NiPdSi2(100) surface in P21, 13.5 Å thick layer; DFT-r2SCAN; surface energy per unit area 0.8 J m-2
hexagonal H2CdO2, 2D form, 2 ML; HSE06@PBE; computed bandgap energy 3.6 eV; vs lab value: H2CdO2 (P-3m1): band gap = 4.45 eV (nanostructure, 40 nm, optical absorption)
B2 CoFe(110) surface in Pm-3m, 15.8 Å thick layer; DFT (LDA) (remark: doubtful: it includes the strain energy of another functional's geometry); surface energy per unit area 3.0 J m-2
ordered Si0.75Ge0.25O2 in C2; DFT-r2SCAN; directionally averaged hole effective mass (harmonic mean) 2.402 m_0; alloy formation enthalpy from the P41212 parent compounds SiO2 and GeO2 5.693 meV atom⁻¹
Sn2Ge2S4Te3Se, 2D form; DFT-PBE; alloy formation energy referenced to the corresponding SnGeS2Se2 and SnGeS2Te2 sheets 2.369 meV atom⁻¹
In2AlPSb2(010) surface in Imm2, 11.0 Å thick layer; DFT-HSE06 (remark: doubtful: the step to a band edge, which was taken from another method's bands, may not hold here); ionisation energy 4.9 eV
VAg3(111) surface in Pm-3m, 4.8 Å thick layer; DFT (LDA); work function φ 4.6 eV
V6HgGe in Pm-3, neutral Ge-on-Hg antisite, 32-atom cell, from the pure elements; vdW-DF2 (remark: doubtful: it includes the strain energy of another functional's geometry); formation energy -2.8 eV
Ti2NbN3 in I4/mmm; DFT-r2SCAN; atomic volume 10 Å³ per atom
ordered Zr0.5Ti0.5Si in Pmn21; DFT-PBE; formation energy -0.8 eV/atom
SiCO4 in C2221, (110) surface, 13.5 Å film; PBE+D3 (remark: doubtful: it includes the strain energy of another functional's geometry); surface energy per unit area 0.2 J m-2
ScGaN2 in C2; DFT-PBE; ρ 5.518 g/cm^3; average nearest-neighbor distance 2.144 Å; cell length a 5.441 Å; cell parameter along the b axis 9.279 Å; c lattice constant 5.440 Å; lattice angle β of the conventional cell 110.3 °
LuOF(0001) surface in R-3m, 12.4 Å thick layer; SevenNet-l3i5 (machine-learned potential); surface energy per unit area 1.1 J m-2
Sr2PbSnO6 in C2/m; DFT-PBE; mean bond length at the Sr site for 5-fold coordination 2.581 Å
SnSi3Ge4 in C2, In substituting for Si (site 2 of 3), 1 in 12; SCAN; computed largest spacing between adjacent energy levels near the Fermi level 0.368 eV; computed E_gap (HOMO-LUMO) 0.000 eV
AlCu in P4/mmm; DFT-PBEsol; average DOS within approximately ±0.4 eV of the Fermi level 0.301 states/eV per atom
TiMoS4 in P-6m2; GFN1-xTB (tight binding) (remark: doubtful: it relaxed to a cell whose proportions differ from the given one's by over 8%); average DOS within approximately ±0.4 eV of the Fermi level 0.377 states/eV per atom; polycrystalline shear modulus in the Voigt-Reuss-Hill approximation 18.26 GPa; Young's modulus (Voigt–Reuss–Hill average) 49.28 GPa; elastic stiffness constant C11 138.7 GPa; elastic stiffness constant C12 49.47 GPa; elastic stiffness constant C13 15.44 GPa
Li2TaNbS6 in R3; DFT-PBEsol; atomic volume 19 Å³ per atom
SrRh2Ge2 in I4/mmm, (101) surface, 7.9 Å film; DFT-PBE; average DOS within approximately ±0.2 eV of the Fermi level 0.689 states/eV per atom
SnSi2O6 in C2, neutral Si_Sn, 36-atom supercell; HSE06@PBE; computed largest spacing between adjacent energy levels near the Fermi level 5.196 eV; computed E_gap (HOMO-LUMO) 5.196 eV
HfSe2, 2D form; DFT-PBEsol; ionisation energy 5.5 eV
CdMnSeTe(11-20) surface in R3m, 4.4 Å thick layer; DFT-PBEsol (remark: not the ground state); max. atomic spin moment ms 4.179 μ_B
CrF3 in R-3c; DFT-HSE06; net magnetic moment μ 0.8 μB per atom
Hf2ZrTi2N5 in Imm2; PET-OMat-S (machine-learned potential); incompressibility 249 GPa
Mg3Cd3Zn6Se8S4 in Cm; DFT-PBE; computed bandgap energy 1.3 eV
ordered InAs0.25P0.75 in P-43m; PET-MAD-S 1.6 (machine-learned potential); polycrystalline shear modulus in the Voigt-Reuss-Hill approximation 28.20 GPa; Young's modulus (Voigt–Reuss–Hill average) 73.51 GPa; elastic stiffness constant C11 85.86 GPa; elastic stiffness constant C12 50.52 GPa; elastic stiffness constant C44 38.58 GPa; Voigt-Reuss-Hill Poisson ratio ν_VRH 0.303
KNO3 phase IV(010) surface in Pnma, 7.9 Å thick layer; DFT (LDA); ionisation energy 6.4 eV
ordered GeS0.5Se0.5 in P21/m; DFT (LDA); CBM effective mass 0.19 m_0
FeB-type TiSi in Pnma, (010) surface, 9.1 Å film; WC; N(EF) 0.445 states/eV per atom
Ag2Ta2S3Te3 in Amm2; PET-OMAD-S (machine-learned potential); formation energy -0.4 eV/atom
beta-brass (CuZn) in Pm-3m, In_Zn, 1 in every 16 substituted; PET-OMAD-S (machine-learned potential); ΔE_sub 0.5 eV
ellisite (Tl3AsS3); DFT-PBEsol (remark: doubtful); direction-averaged optical dielectric constant 11.35; directionally averaged long-wavelength refractive index 3.370